Compound  Space group  Functional  Result  observed
Ca3MoO5  C2/c, monoclinic  r2SCAN  net magnetic moment μ 0.00 μB/atom  -
Mn2GaBi  P4/nmm, tetragonal  r2SCAN  ρ 7.92 g cm⁻³; energy relative to competing phases 152 meV/atom; cohesive energy per atom 2.89 eV/atom; DOS at the Fermi level 0.70 per eV per atom  -
FeInO2F2  I4_1md, tetragonal  HSE06  theoretical minimum direct band gap 3.58 eV  -
SrTa3Au  Pmma, orthorhombic  PET-MAD, harmonic, on a structure that the potential relaxed and DFT didn't  minimum optical mode frequency at Γ from a machine-learning force field (MLFF, imaginary modes negative) 6 cm-1; highest Γ-point phonon frequency without LO-TO splitting (machine-learning potential) 157 cm-1; lowest cell-doubling zone-boundary phonon frequency (MLIP, imaginary modes shown as negative) 2 cm-1; imaginary soft-mode frequency from an ML potential (most negative value, 0 if none) 0 cm-1; highest phonon frequency from a machine-learned interatomic potential 163 cm-1; average phonon frequency from a machine-learning interatomic potential 97 cm-1  -
MnFe6Ga  P-6m2, hexagonal  r2SCAN  net magnetic moment μ 1.27 μB/atom  -
NaLiCuOF2  P21/c  r2SCAN  V/N 10.5 Å³/atom  -
Ta4Si  Cmmm, orthorhombic  r2SCAN  theoretical bandgap 0.00 eV  -
Mg6CrO7  C2/m, monoclinic  r2SCAN  enthalpy of formation -2.79 eV/atom  -
Fe3GaN4  I-42m, tetragonal  r2SCAN  enthalpy of formation -0.22 eV/atom  -
CoPt3  P-6m2, hexagonal  r2SCAN  net magnetic moment μ 0.81 μB/atom  Co0.25Pt0.75 (Pm-3m): saturation moment per atom = 0.7 μB
Hf3Ti4Fe16In(100) slab  P-43m, cubic  r2SCAN  work function Φ 4.00 eV  -
NaFe2O5  Cmcm, orthorhombic  HSE06  theoretical bandgap 1.25 eV  -
In2AlN2  P2_1/c, monoclinic  r2SCAN  net magnetic moment μ 0.00 μB/atom  -
KLaAg6Sc3SbO12  P312, trigonal  r2SCAN  V/N 15.4 Å³/atom  -
TiTa2VCr5  R-3m, rhombohedral  r2SCAN  bulk modulus B0 234 GPa  -
VMn2  P-3m1, trigonal  r2SCAN  ρ 6.40 g cm⁻³; energy relative to competing phases 75 meV/atom; cohesive energy per atom 3.80 eV/atom; DOS at the Fermi level 0.67 per eV per atom  -